Calculated properties

1. CrSc3O6 (space group R-3): rev-vdW-DF2 site-resolved spin magnetic moment of Cr 2.38 Bohr magnetons
2. orthorhombic Ta3N5: rev-vdW-DF2 (remark: without LO-TO splitting) maximum zone-center phonon frequency (no LO-TO splitting) 879 cm⁻¹ [lab value: Ta3N5 (orthorhombic Ta3N5, Cmcm): highest zone-centre phonon 910 cm⁻¹ (film, 300 K, Raman spectroscopy)]
3. chalcopyrite AlAgS2: DFT-HSE06 E_f -0.90 eV/atom
4. LaNiO2 (space group P4/mmm): MS2 (remark: in its own antiferromagnetic order) total magnetic moment per atom 0.00 μB/atom
5. rutile TiO2 (space group P4_2/mnm): HSEsol lattice parameter along the a axis 4.547 Å, c lattice constant 2.928 Å [lab value: a = 4.594, c = 2.959 Å (rutile)]
6. monoclinic MoO2: optB88-vdW lattice parameter along the a axis 5.572 Å, b-axis lattice constant 4.893 Å, c lattice constant 5.660 Å, ∠(a, c) 119.98 ° [lab value: a = 4.86, c = 2.79 Å (distorted rutile, rutile-type subcell of distorted structure, on the paper's own axes)]
7. In2BaO4 (space group P2_1/c): optB86b-vdW computed band gap 1.33 eV [lab value: band gap 2.8 eV (monoclinic, powder, diffuse reflectance)]
8. rock-salt ScN (space group Fm-3m): rev-vdW-DF2 lattice parameter along the a axis 4.488 Å [lab value: a = 4.5 Å (rock salt)]
9. monoclinic double perovskite NbYbSr2O6: revPBE lattice parameter along the a axis 5.868 Å, b-axis lattice constant 5.926 Å, c lattice constant 10.161 Å, ∠(a, c) 125.05 ° [lab value: a = 5.79, b = 5.817 Å (295 K, neutron powder diffraction, on the paper's own axes)]
10. Al11NaO17 (space group P6_3/mmc): optB86b-vdW E_f -3.14 eV/atom
11. Ni12LaB6 (space group Cmc2_1): optB86b-vdW cell volume per atom 10.2 Å3/atom [lab value: volume 10.37 Å³/atom (diffraction)]
12. perovskite KCoF3 (space group Pm-3m): RPBE E_f -2.13 eV/atom